First-principles data

HSE06+SOC predicts that InBi (No. 129) has a undoped conductivity over relaxation time (300 K) of 64 ×10¹⁸ per Ω m s, a undoped conductivity over relaxation time (600 K) of 69 ×10¹⁸ per Ω m s and a undoped conductivity over relaxation time (900 K) of 77 ×10¹⁸ per Ω m s.
r²SCAN predicts that Cu₆WSiS₈ (No. 186) (at 600 K) has a cubic forces at classical thermal displacements percent of harmonic of 28, a four phonon percent of heat carrying phonons scattering of 20 and a tunnelling percent of conductivity of 6.
r²SCAN predicts that BaAu₂O₂ (No. 141) has a mean longitudinal polar phonon of 20 meV.
r²SCAN predicts that CaMgGe (No. 62) (at 300 K) has a lattice thermal conductivity (a) of 4.6 W/(m K), a lattice thermal conductivity (b) of 4.8 W/(m K) and a lattice thermal conductivity (c) of 4.2 W/(m K).
r2SCAN+U and HSE06 gives FeCrTeO₆ (No. 102) an elastic constant (C11) of 274 GPa, an elastic constant (C12) of 182 GPa, an elastic constant (C13) of 146 GPa, an elastic constant (C33) of 436 GPa, an elastic constant (C44) of 114 GPa and an elastic constant (C66) of 203 GPa.
r²SCAN predicts that WMo₃S₈ (No. 187) has a Frohlich coupling (hole) of 0.010 and a Frohlich coupling (electron) of 0.0077.
r²SCAN predicts that RbFe₂S₃ (No. 63) has a mean phonon frequency (Rb) of 59 cm-1, a mean phonon frequency (Fe) of 211 cm-1 and a mean phonon frequency (S) of 234 cm-1.
r2SCAN+U gives kagome-staircase Ni₃V₂O₈ (at 600 K) a cubic forces at classical thermal displacements percent of harmonic of 21, a four phonon percent of heat carrying phonons scattering of 7 and a tunnelling percent of conductivity of 11.
r²SCAN predicts that Ag₃ZrF₇ (No. 8) has a switching barrier upper bound of 103 meV/atom, a polar well depth upper bound of 76.0 meV/atom, an ideal switching field upper bound of 117 MV/cm and a non-polar reference's energy above the crystal of 97.5 meV/atom.
r2SCAN+rVV10 and r2SCAN predicts that La₅GaTe₈ (No. 82) has a largest longitudinal e of 0.62 C/m², a largest longitudinal d of 14.2 pC/N, a largest shear d of 27.4 pC/N, a size of hydrostatic d of 0.0 pC/N, a largest longitudinal g of 48.2 mV m/N and a largest thickness coupling k2 of 1.6 %.
r²SCAN gives DyNiBi (F-43m) (remark: signs depend on the cell's orientation) a Pockels coefficient (r41) of 7.69 pm/V.
r2SCAN+rVV10 gives InSnTe (No. 166) (at 300 K) a frequency below which heat is carried (50%) of 28 cm-1 and a frequency below which heat is carried (90%) of 55 cm-1.
r²SCAN predicts that Bi₂CuScS₅ (No. 36) has a computed band gap of 1.1 eV.
r²SCAN gives SrCu(SeO3)2 (C2/c) (at 300 K) a frequency below which heat is carried in 100 nm grains (50%) of 60 cm-1 and a frequency below which heat is carried in 100 nm grains (90%) of 204 cm-1.
r²SCAN gives BaPt(AsO₄)₂ (No. 147) a rms displacement along one axis at 0 K (Ba) of 0.041 Å, a rms displacement along one axis at 0 K (Pt) of 0.027 Å, a rms displacement along one axis at 0 K (As) of 0.035 Å and a rms displacement along one axis at 0 K (O) of 0.060 Å.
r²SCAN predicts that Zr₂FeNiSb₂ (No. 122) (at 300 K) has a cubic forces at classical thermal displacements percent of harmonic of 12, a four phonon percent of heat carrying phonons scattering of 4 and a tunnelling percent of conductivity of 3.
r²SCAN predicts that KGaH₄ (No. 62) has a rms displacement along one axis at 298 K (K) of 0.187 Å, a rms displacement along one axis at 298 K (Ga) of 0.169 Å and a rms displacement along one axis at 298 K (H) of 0.255 Å.
PBEsol+SOC predicts that Zr6Bi2P (P-62m) has a resistivity rise at 300 K of 0.36 % per K, a resistivity at 77 K of 26 μΩ cm, a resistivity of 8nm wire along best of three axes at 300 K of 110 μΩ cm, a current weighted mean free path at 300 K of 1.9 nm, a Drude lifetime at 300 K of 6.6 fs and an electronic thermal conductivity by Wiedemann Franz at 300 K of 4.7 W/(m K).
r²SCAN predicts that TaSbO₅ (No. 15) has a mean longitudinal polar phonon of 71 meV.
r2SCAN and r2SCAN+rVV10 gives Sn₂WO₅ (No. 14) a static dielectric constant of 23.
r2SCAN+rVV10 predicts that SnSb₂F₈ (No. 12) (remark: has imaginary modes; without LO-TO splitting) has a highest zone-center phonon frequency of 504 cm-1.
r2SCAN+rVV10 gives Tl3AsSe3 (R3m) a volume of 29 Å³/atom. In the lab, it shows a volume of 28.50 Å³/atom (diffraction).
r2SCAN+U gives GaAl₂VO₆ (No. 146) (at 300 K) a lattice thermal conductivity of 12 W/(m K), an isotopically pure lattice thermal conductivity of 12 W/(m K), a lattice thermal conductivity in 100 nm grains of 7.4 W/(m K), a lattice thermal diffusivity of 3.8 mm²/s, an isochoric heat capacity of 3.13 MJ/(m³ K) and a heat capacity weighted anharmonic linewidth percent of frequency of 1.4.
r²SCAN predicts that Ba2NdSbO6 (R-3) (at 300 K) has a lattice thermal conductivity of 1.4 W/(m K), an isotopically pure lattice thermal conductivity of 1.4 W/(m K), a lattice thermal conductivity in 100 nm grains of 1.4 W/(m K), a lattice thermal diffusivity of 0.65 mm²/s, an isochoric heat capacity of 2.17 MJ/(m³ K) and a heat capacity weighted anharmonic linewidth percent of frequency of 4.5.